DFT results

When AlCoRuTa in P4mm (pressure: 4 GPa) is calculated with MACE-MPA-0 (machine-learned potential), the average volume per atom is 13.8 Å^3/atom. We ran r2SCAN meta-GGA on B2Ir3Pt3Ta2 in P4mm (lattice parameters set to Hf2Ir3Pt3B2 values) and found that its density of electronic states g(E) within roughly 0.2 eV on either side of the Fermi level is 0.347 states/eV per atom. When wurtzite lithium chloride is calculated with PBE+D3, the average volume per atom is 20.2 Å^3/atom. Experimentally, LiCl (Fm-3m) has a volume of 17.00 Å³/atom (diffraction). We ran MACE-MPA-0 (machine-learned potential) on HfGeO4 in Pmn21 and found that its Hill shear modulus is 29.12 GPa, its aggregate Young's modulus Y (VRH) is 80.80 GPa, its Poisson's ratio (Hill) is 0.387, its longitudinal acoustic velocity (polycrystalline average) is 5.757 km s⁻¹, its shear sound speed (polycrystalline) is 2.469 km s⁻¹ and its elastic-constant Debye temperature T_D is 315.5 K. When GaSb11 in Cm is calculated with DFT-LDA, the average volume per atom is 28.5 Å^3/atom. We ran r2SCAN meta-GGA on Ba3P in P63/mcm (at 6 GPa) (remark: without LO-TO splitting) and found that its highest Γ-point phonon frequency is 280 cm^-1. When Al2In6N7P in Cm is calculated with GGA-PBE, the average volume per atom is 15.7 Å^3/atom. When W4SeS7 in Cm is calculated with r2SCAN+rVV10 (remark: doubtful), the electron band mass is 0.54 m₀. When Ni2Ge in P63/mmc (on the lattice of Pd2Ge) is calculated with GGA-PBE, the total magnetic moment per atom is 0.03 μB/atom. When C3Mo2Ta in P-6m2 is calculated with GGA-PBE, the density of electronic states g(E) within roughly 0.4 eV on either side of the Fermi level is 0.402 states/eV per atom. We ran PET-MAD-S 1.6 (machine-learned potential) on BiCa4OP in I4mm (+1% (100) biaxial strain) and found that its E_strain is 1.577 meV/atom and its avg. in-plane stress (+ = tension) is 1.022 GPa. When an isolated sheet of BrPZn2 is calculated with PET-OMAD-S (machine-learned potential), the min. optical phonon freq. at Γ (imag. as negative) is 47.36 cm^-1. When hexagonal zinc telluride in P63mc is calculated with PET-MAD-S 1.6+D3(BJ) (machine-learned potential), the average volume per atom is 28.0 Å^3/atom. In the lab, it shows a volume of 27.59 Å³/atom (diffraction). When Al4As4GaP in R3m is calculated with GGA-PBEsol, the average volume per atom is 22.3 Å^3/atom. When TaVSe5 in I4mm is calculated with optB86b-vdW, the total magnetic moment per atom is 0.03 μB/atom. When AlLaNb2O8 in C2 is calculated with DFT-LDA, the electron band mass is 0.99 m₀. When HgSeTe2Zn2 in P3m1 is calculated with Stillinger-Weber (force field), the average volume per atom is 27.9 Å^3/atom. When MoN8Nb7 in Pmm2 (+2.4% (010) biaxial strain) is calculated with MACE-MPA-0 (machine-learned potential), the E_strain is 17.77 meV/atom and the avg. in-plane stress (+ = tension) is 10.92 GPa. When AsGa2Sb in P-4m2 (pressure: 2 GPa) is calculated with GGA-PBEsol, the density of electronic states g(E) within roughly 0.2 eV on either side of the Fermi level is 0.387 states/eV per atom. We ran SevenNet-l3i5 (machine-learned potential) on InN2Sc in C2/m and found that its min. optical phonon freq. at Γ (imag. as negative) is 107.5 cm^-1. We ran GGA-PBEsol on titanium orthosilicate in P321 and found that its average volume per atom is 19.0 Å^3/atom. We ran GGA-PBEsol on Cu2FeSSe2 in P3m1 (uniaxial [11-20] strain of +2%, laterally clamped) and found that its avg. NN distance r_NN is 2.296 Å, its minimum distance from S to its nearest neighbors is 2.223 Å and its maximum distance from S to its first-shell neighbors is 2.524 Å. When MoO6Re in P4mm is calculated with PET-MAD-S 1.6 (machine-learned potential), the Hill shear modulus is 85.96 GPa, the aggregate Young's modulus Y (VRH) is 219.8 GPa, the elastic modulus C11 is 338.9 GPa, the elastic modulus C12 is 207.0 GPa, the elastic modulus C13 is 101.8 GPa and the elastic modulus C33 is 161.6 GPa. We ran r2SCAN meta-GGA on O6TiY3 in P-62m (biaxially strained by +2% in the (0001) plane, cell otherwise fixed) and found that its total magnetic moment per atom is 0.08 μB/atom. When MgO2Zn in Cm (uniaxial [100] strain of +1.5%, laterally clamped) is calculated with GGA-PBE, the electron band mass is 0.26 m₀. We ran GGA-PBE on Co2PbSb in Amm2 and found that its maximum site-projected spin moment is 1.150 Bohr magnetons. We ran DFT-LDA on AlGa2P3 in Cm (Cm-type order, 39% pairs of dissimilar atoms) and found that its ΔE_f is -0.47 eV/atom. When scheelite strontium tungstate (pressure: 10 GPa) is calculated with rev-vdW-DF2 (remark: doubtful), the electron band mass is 3.46 m₀. We ran r2SCAN meta-GGA on HfS8TiV2 in Cmm2 and found that its average volume per atom is 19.6 Å^3/atom. We ran GGA-PBE on rhombohedral barium titanate and found that its calculated lowest direct bandgap is 3.055 eV. As measured, BaTiO3 (tetragonal, P4mm) has a smallest direct gap of 3.13 eV (single crystal, 298 K, from k^2 extrapolation, optical absorption edge). We ran GGA-PBEsol on an isolated sheet of Sb2SeTe2 (remark: doubtful) and found that its E_vac − E_CBM is 4.65 eV. When CN3V4 in Cmmm is calculated with SevenNet-0 (machine-learned potential) (remark: doubtful: it relaxed to a cell whose proportions differ from the given one's by over 8%; without LO-TO splitting), the highest Γ-point phonon frequency is 688 cm^-1.